According to PET-MAD-S 1.6 (machine-learned potential), δ-tungsten mononitride (space group P-6m2) ((0001) in-plane biaxial strain of +1.2%) has a total energy per atom referenced to zero strain of 4.653 meV/atom and an average in-plane normal stress (+ tensile, − compressive) of 5.908 GPa. According to r²SCAN, ordered Cs0.5Li0.5TaO3 (space group Fm-3m) has a theoretical direct band gap of 2.560 eV. At the GGA-PBEsol level, Sc2GaAlN4 (space group P3m1) (+1.6% biaxial strain in the (0001) plane, other dimensions held) shows a nearest-neighbor distance averaged over all atoms of 1.991 Å, a shortest center-to-vertex distance in the N coordination polyhedron of 1.883 Å and a maximum distance from N to its first-shell neighbors of 2.147 Å. At the PBE+D3(BJ) level, AgLi3O8 (space group Amm2) shows a density of 3.158 g/cm³, a nearest-neighbor distance averaged over all atoms of 1.803 Å, a cell length a of 6.776 Å, a b of 2.968 Å, a c of 13.42 Å and an average distance from the Li site to its 4 nearest neighbors of 2.040 Å. According to HSE06@PBE, ordered ZnTe0.75S0.25 (space group P-43m) ((001) in-plane biaxial strain of -0.8%) has a theoretical direct band gap of 1.953 eV. According to r²SCAN, CdP2 (space group Pa-3) has a DOS within ~0.4 eV of E_F of 0.457 states/eV per atom and a total-energy difference E − E_P43212 of 343.2 meV/atom. At the PBE+D3(BJ) level, Ta2WMoSe8 (space group Pmm2) shows a formation energy per atom of -0.70 eV/atom. At the HSE level, LaYAl2O6 (space group I-42m) (+1.6% uniaxial strain parallel to [100]) shows a theoretical direct band gap of 5.237 eV. According to GGA-PBE, wurtzite magnesium monoxide (space group P6_3mc) has a bulk modulus of 112 GPa. As measured, MgO (periclase, Fm-3m) has a bulk modulus of 163 GPa (adiabatic). At the PET-OMat-S (machine-learned potential) level, TaAg (space group Cmmm) shows a lowest zone-centre optic mode frequency (negative when imaginary) of -32.70 cm-1. At the HSE06@PBE level, CuAu-ordered AlGaN2 (space group P-4m2) shows a theoretical direct band gap of 3.949 eV. At the LDA level, ZrVSi2 (space group Pmn21) shows a cell volume per atom of 14.7 Å³ per atom. At the GGA-PBEsol level, a nanosheet of ordered SnS0.5Se0.5 shows a CBM effective mass of 0.13 m_0. At the LDA level, ZrSi2O6 (space group C222) (using the GeSi2O6 cell parameters) shows a nearest-neighbor distance averaged over all atoms of 1.615 Å and an average distance from the Zr site to its 4 nearest neighbors of 1.920 Å. At the rigid-ion Morse (force field) level, Mg2GeSiO6 (space group R3) (+2% biaxial strain in the (0001) plane) shows a total energy per atom referenced to zero strain of 11.28 meV/atom and an average in-plane normal stress (+ tensile, − compressive) of 9.119 GPa. According to GFN1-xTB (tight binding), skippenite (Bi2Se2Te) (space group R-3m) (+1.6% uniaxial strain along [11-20]) has a cell volume per atom of 27.4 Å³ per atom. Experiment gives unstrained Bi2Se2Te (R-3m) a volume of 29.43 Å³/atom (diffraction). At the r²SCAN level, HgPbSTe (space group R3m) (under 2 GPa pressure) shows a cell length a of 4.233 Å, a c of 25.46 Å, a density of 7.153 g/cm³, a nearest-neighbor distance averaged over all atoms of 2.747 Å and a mean distance between the Pb site and its first-shell neighbors of 2.994 Å. According to optB88-vdW, K2PtC2 (space group P-3m1) has a cell volume per atom of 23.6 Å³ per atom. At the GGA-PBE level, Y2CoGa8 (space group P4/mmm) ((110) in-plane biaxial strain of +2.4%) shows a DOS within ~0.4 eV of E_F of 0.343 states/eV per atom. According to GGA-PBEsol, LiHoSe2 (space group R-3m) has a density of 6.214 g/cm³, a nearest-neighbor distance averaged over all atoms of 2.793 Å, a cell length a of 3.998 Å, a c of 19.10 Å and an average distance from the Ho site to its 6 nearest neighbors of 2.825 Å. According to SCAN, NbSi4C5 (space group P3m1) has a theoretical E_gap of 0.00 eV. At the GGA-PBE level, AgInCr2O8 (space group I-4) (remark: doubtful) shows a CBM effective mass of 1.02 m_0. At the PBE+D3(BJ) level, fluorite ceric oxide (+2% strain along the [110] axis, no transverse cell relaxation) shows a total energy per atom referenced to zero strain of 4.238 meV/atom and a longitudinal stress in uniaxial tension (+) or compression (−) of 4.876 GPa. According to MACE-MPA-0+D3(BJ) (machine-learned potential), trigonal elemental selenium ((0001) in-plane biaxial strain of -1%) (remark: doubtful: it relaxed to a cell whose proportions differ from the given one's by over 8%) has a cell volume per atom of 28.4 Å³ per atom. Measurements on unstrained Se (P3221) find a volume of 27.10 Å³/atom (diffraction).